{"formula": "CPbV₂", "sg": "P6₃/mmc", "xc": "mBEEF", "V/N [Å^3/atom]": 14.0}
{"formula": "Al₃As₂Ga₂Sb₃", "sg": "Imm2", "xc": "PBEsol", "V/N [Å^3/atom]": 26.3}
{"formula": "Ba5Ta4O15", "sg": "P-3m1", "case": "+0.8% uniaxial strain along [1-100]", "xc": "PBEsol", "V/N [Å^3/atom]": 14.1, "experiment": "unstrained Ba5Ta4O15 (P-3m1): volume 14.23 Å³/atom (diffraction)"}
{"formula": "CsRbAu2Cl2F4", "sg": "Cm", "xc": "PBEsol+D3(BJ)", "V/N [Å^3/atom]": 23.4}
{"formula": "GeO₄Si", "sg": "Cmmm", "case": "biaxial ε∥ = -0.8%, (010) plane", "xc": "r²SCAN", "V/N [Å^3/atom]": 8.4}
{"formula": "AgAs₃Sn₂", "sg": "Cc", "xc": "PBEsol", "V/N [Å^3/atom]": 27.3}
{"formula": "C₄MoVW₂", "sg": "R3m", "xc": "HSE06", "V/N [Å^3/atom]": 9.8}
{"formula": "Ge₃S₂Se₃Sn₂", "sg": "R3m", "case": "ε_[0001] = -2.25%, uniaxial", "xc": "r²SCAN", "V/N [Å^3/atom]": 24.2}
{"formula": "SiC", "sg": "P42/mnm", "xc": "vdW-DF3-opt1", "V/N [Å^3/atom]": 10.9, "experiment": "SiC (24-layer polytype, R3m): volume 10.37 Å³/atom (diffraction)"}
{"formula": "HfZrTa2Ge2", "sg": "I4mm", "xc": "MACE-MPA-0 (machine-learned potential)", "V/N [Å^3/atom]": 18.6}
{"formula": "Ag₄Te₄Ti", "sg": "I4̄2m", "xc": "PET-OMat-S (machine-learned potential)", "V/N [Å^3/atom]": 30.1}
{"formula": "ZrTiSi2", "sg": "P21/m", "xc": "r²SCAN", "V/N [Å^3/atom]": 16.3}
{"formula": "Nb4Rh4Sn3Sb", "sg": "P-43m", "xc": "r²SCAN", "V/N [Å^3/atom]": 19.6}
{"formula": "O₂RaSr", "sg": "R3̄m", "xc": "SCAN+rVV10", "V/N [Å^3/atom]": 19.9}
{"formula": "C40 chromium disilicide", "case": "at 10 GPa", "xc": "PBEsol", "V/N [Å^3/atom]": 11.1, "experiment": "CrSi2 (P6422) at ambient pressure: volume 12.02 Å³/atom (diffraction)"}
{"formula": "NiAs-type barium oxide", "sg": "P6₃/mmc", "case": "initial structure: P63/mmc", "xc": "LDA", "V/N [Å^3/atom]": 19.4}